DFT results

DFT (r2SCAN) run on Sr₂IrO₄ (I4/mmm) finished: length of lattice vector a = 3.913 Å, c-axis lattice parameter = 12.66 Å, crystal density = 7.394 g/cm³, mean nearest-neighbor separation = 2.118 Å; vs experiment: a = 3.89, c = 12.92 Å (K2MgF4 type)
hybrid DFT (HSE06) run on Mg2RuH6 (Fm-3m), +2% uniaxial strain along [111] finished: length of lattice vector a = 6.603 Å, crystal density = 3.595 g/cm³, mean nearest-neighbor separation = 1.813 Å, shortest Ru–neighbor distance in the first coordination shell = 1.670 Å, longest Ru–neighbour distance in the first coordination sphere = 1.670 Å, ⟨ε_⊥⟩ = -0.426 %
DFT (r2SCAN) run on Ga4AsBi3 (P-43m) finished: length of lattice vector a = 6.179 Å, crystal density = 6.902 g/cm³, mean nearest-neighbor separation = 2.606 Å
DFT (r2SCAN) run on Ge₅SSe₂Te₂ (R3̄m), at p = 2 GPa finished: length of lattice vector a = 4.007 Å, c-axis lattice parameter = 48.79 Å, crystal density = 5.937 g/cm³, mean nearest-neighbor separation = 2.809 Å, shortest Ge–neighbor distance in the first coordination shell = 2.724 Å, longest Ge–neighbour distance in the first coordination sphere = 2.917 Å
hybrid DFT (HSE06) run on CuAl3P2Se2 (P-4m2) finished: length of lattice vector a = 3.892 Å, c-axis lattice parameter = 11.20 Å, crystal density = 3.568 g/cm³, mean nearest-neighbor separation = 2.389 Å
DFT (PBEsol) run on CsEuTe2 (P63/mmc), -1.2% uniaxial strain along [0001] finished: length of lattice vector a = 4.623 Å, c-axis lattice parameter = 17.24 Å, crystal density = 5.622 g/cm³, mean nearest-neighbor separation = 3.299 Å, shortest Cs–neighbor distance in the first coordination shell = 3.757 Å, longest Cs–neighbour distance in the first coordination sphere = 3.757 Å
hybrid DFT (HSE06) run on K4CdCl6 (R-3c), -1.5% biaxial strain in the (0001) plane finished: length of lattice vector a = 12.06 Å, c-axis lattice parameter = 15.18 Å, crystal density = 2.510 g/cm³, mean nearest-neighbor separation = 2.847 Å, shortest Cd–neighbor distance in the first coordination shell = 2.650 Å, longest Cd–neighbour distance in the first coordination sphere = 2.650 Å; vs experiment: unstrained K4CdCl6 (R-3c): a = 12.092, c = 14.809 Å (diffraction), density 2.655 g/cm³ (single crystal, 293 K, flotation)
DFT (r2SCAN) run on Ga4AlN2As3 (R3m) finished: length of lattice vector a = 3.672 Å, c-axis lattice parameter = 45.53 Å, crystal density = 5.235 g/cm³, mean nearest-neighbor separation = 2.171 Å, shortest N–neighbor distance in the first coordination shell = 1.950 Å, longest N–neighbour distance in the first coordination sphere = 2.183 Å
HSE06+D3 run on 4H-SnS₂, -1% uniaxial strain parallel to [112̄0] finished: length of lattice vector a = 3.646 Å, c-axis lattice parameter = 12.21 Å, crystal density = 4.347 g/cm³, mean nearest-neighbor separation = 2.548 Å, shortest Sn–neighbor distance in the first coordination shell = 2.548 Å, longest Sn–neighbour distance in the first coordination sphere = 2.564 Å; vs experiment: unstrained SnS2 (P-3m1): density 4.6 g/cm³ (specific gravity relative to water); unstrained SnS2 (berndtite-4H, P63mc): a = 3.65, c = 11.8 Å
DFT (PBEsol) run on Fe₂IrRh₃Pt₃ (Cm), +1.5% isotropic strain within the (010) plane (remark: not the ground state) finished: length of lattice vector a = 8.567 Å, unit-cell parameter b = 3.756 Å, c-axis lattice parameter = 8.156 Å, crystal density = 15.94 g/cm³, mean nearest-neighbor separation = 2.667 Å, shortest Rh–neighbor distance in the first coordination shell = 2.659 Å
r2SCAN+D3(BJ) run on Ta2Te3 (C2/m), -1% biaxial strain in the (001) plane finished: length of lattice vector a = 14.45 Å, unit-cell parameter b = 3.481 Å, c-axis lattice parameter = 12.21 Å, crystal density = 9.572 g/cm³, mean nearest-neighbor separation = 2.796 Å, shortest Te–neighbor distance in the first coordination shell = 2.775 Å; vs experiment: Ta2Te3 (C2/m): b = 3.5, c = 12.237 Å (powder, Guinier X-ray diffraction, on the paper's own axes)
DFT (r2SCAN) run on CuGaF₄ (P4̄3m), at p = 4 GPa (remark: doubtful) finished: length of lattice vector a = 4.351 Å, mean nearest-neighbor separation = 1.817 Å, mean Ga-site bond distance (CN = 4) = 1.783 Å